Computed values

1. BiSbTe3, sheet, +1.5% biaxial strain in its plane: PBE calculated direct gap Eg,dir 1.015 eV
2. Bi₅SbSe₄Te₅ (Cm, no. 8): HSE06@PBE calculated direct gap Eg,dir 0.275 eV
3. SnHfO4 (Pnc2): revPBE calculated direct gap Eg,dir 3.180 eV
4. rock-salt NaF (Fm-3m): PBEsol calculated direct gap Eg,dir 6.177 eV; vs experimental value: band gap = 11.6 eV (NaCl structure)
5. AuCsSe (Cmcm, no. 63), (001) biaxial strain, ε = +1.5%: PBE0@PBE calculated direct gap Eg,dir 3.486 eV
6. K4HI3 (P4/mmm): r²SCAN calculated direct gap Eg,dir 3.963 eV
7. TaGaCd₂P₄ (Pmm2, no. 25): PBE0 calculated direct gap Eg,dir 1.716 eV
8. alpha-molybdenum(IV) telluride, (0001) biaxial strain, ε = +3%: HSE06@PBE calculated direct gap Eg,dir 1.286 eV; vs experimental value: unstrained MoTe2 (P63/mmc): smallest direct gap = 1.06 eV (spectroscopic ellipsometry)
9. GaAlIn₄S₆, 2D form, lattice fixed to that of In₄AlGaSe₆: PBE calculated direct gap Eg,dir 1.560 eV
10. AlGa₄InN₆ (P3m1, no. 156): PBEsol calculated direct gap Eg,dir 0.862 eV
11. HgCd₃S₂Se₂ (Cm, no. 8): HSE06@PBE calculated direct gap Eg,dir 1.157 eV
12. Ba₂YNbO₆ (barium yttrium niobate) (P4/mmm, no. 123): r²SCAN calculated direct gap Eg,dir 0.486 eV; vs experimental value: Ba2YNbO6 (Fm-3m): band gap = 3.8 eV (powder, diffuse reflectance)
13. ordered In₀.₅Ga₀.₅P (Pmn2₁, no. 31), ε = +2% along [100], all other strain components zero: HSE06@PBE calculated direct gap Eg,dir 1.738 eV; vs experimental value: unstrained In0.5Ga0.5P (alloy, F-43m): band gap = 1.92 eV (298 K, totally disordered alloy, near 1:1 Ga:In)
14. Mo₃WS₃Te₅ (Pm, no. 6), 2 GPa: PBE0@PBE calculated direct gap Eg,dir 2.103 eV
15. AlB₃As₄ (Pmm2, no. 25): LDA (remark: doubtful: the gap is so narrow that the bands may be crossed or inverted) calculated direct gap Eg,dir 0.250 eV
16. Ag₂ZnSnS₄ (AZTS) (Pmn2₁, no. 31): PBE+rVV10L calculated direct gap Eg,dir 0.324 eV
17. SrZrO3 (Pnma): r²SCAN calculated direct gap Eg,dir 4.278 eV
18. GaInS₃ (C2/m, no. 12), (001) biaxial strain, ε = -0.5%: rev-vdW-DF2 calculated direct gap Eg,dir 0.676 eV; vs experimental value: unstrained GaInS3 (P61): band gap = 2.73 eV (imaging spectroscopic ellipsometry)
19. Li₂GeTeO₆ (R3, no. 146): PBEsol calculated direct gap Eg,dir 1.723 eV; vs experimental value: band gap = 4.65 eV (powder, diffuse reflectance)
20. Zn2PCl, sheet, on the lattice of Zn2PBr: PW91+SOC (remark: doubtful: the gap is so narrow that the bands may be crossed or inverted) calculated direct gap Eg,dir 0.084 eV
21. TiZrCaSrO₆ (P-42c, no. 112), ε = +2% along [001], all other strain components zero: HSE06 calculated direct gap Eg,dir 4.383 eV
22. 4H-carborundum, uniaxially strained by -1.6% along [0001]: GFN1-xTB (tight binding) calculated direct gap Eg,dir 3.154 eV; vs experimental value: unstrained SiC (3C, F-43m): smallest direct gap = 6.0 eV (298 K)
23. TlAlF₄ (thallium tetrafluoroaluminate) (P4/mmm, no. 123): RPBE calculated direct gap Eg,dir 4.553 eV
24. AlGa₅P₄As₂ (P3m1, no. 156), uniaxially strained by -1.6% along [11-20]: PBEsol calculated direct gap Eg,dir 0.818 eV